How well do first-principles methods describe β-Ca3N2?

Lattice constant a. Calculations give 6.161 Å with r²SCAN and 6.123 Å with GGA-PBEsol. Experiment gives 6.199 Å.

Lattice constant c. Calculations give 16.51 Å with r²SCAN and 16.45 Å with GGA-PBEsol. Measurements give 16.63 Å.